Computed values

## CuInLi₂ (Fm-3m)
PET-OMat-S (machine-learned potential) results
heat of formation: -0.14 eV atom⁻¹

## OSe₃Zn₄ (P-43m)
HSE06@PBE results
theoretical bandgap: 1.19 eV

## MnNiP (P-62m)
GGA-PBE results
a-axis length: 5.861 Å
c: 3.462 Å
density: 6.993 g/cm^3
mean nearest-neighbour distance: 2.260 Å

## GeSi₃Ti₂Zr₂ (Pm), (100) in-plane biaxial strain of -1.2%
DFT-LDA results
mean density of states in a window of roughly ±0.2 eV centred on E_F: 0.321 states/eV per atom
strain energy: 4.120 meV atom⁻¹
mean in-plane stress σ_∥ (positive = tensile): -3.534 GPa

## ordered AlP₀.₅Sb₀.₅ (R3m)
GW (G0W0@PBE) results
theoretical direct gap E_g,dir: 1.235 eV

## MgOsScY (F-43m)
GGA-PBEsol results
lowest zone-center optical phonon frequency (negative if imaginary): 104.9 cm⁻¹

## BiSbSeTe₂, two-dimensional (2D) nanosheet, uniaxially strained in-plane by +4.5%, normal to a shortest lattice vector
PET-OMat-S (machine-learned potential) results
strain energy: 9.697 meV atom⁻¹
uniaxial stress as force per unit width (positive for tension): 2.159 N/m

## ordered Hf₀.₂₅Ti₀.₇₅Si (Pm), (001) in-plane biaxial strain of -1.2%
GGA-PBE results
mean density of states in a window of roughly ±0.2 eV centred on E_F: 0.303 states/eV per atom
strain energy: 4.118 meV atom⁻¹
mean in-plane stress σ_∥ (positive = tensile): -3.419 GPa

## Al₂GaN₄Sc (Pm)
GGA-PBEsol results
bulk modulus B_0: 180 GPa

## ordered Ba₀.₅Sr₀.₅O (P4/mmm), 6 GPa
GGA-PBEsol results
average volume per atom: 18.1 Å³ per atom

## 4H-SZn, relaxed from P63mc polymorph 2
GGA-PBEsol results
remark: doubtful: the k-mesh, or the interpolation on it, may be too coarse
energy relative to the P63mc (form 1) phase: 0.22 meV atom⁻¹

## zinc-blende AlSb, +1.6% uniaxial deformation along [110]
PET-MAD-S 1.6 (machine-learned potential) results
average volume per atom: 29.8 Å³ per atom
measured: unstrained AlSb (F-43m): volume 28.86 Å³/atom (diffraction)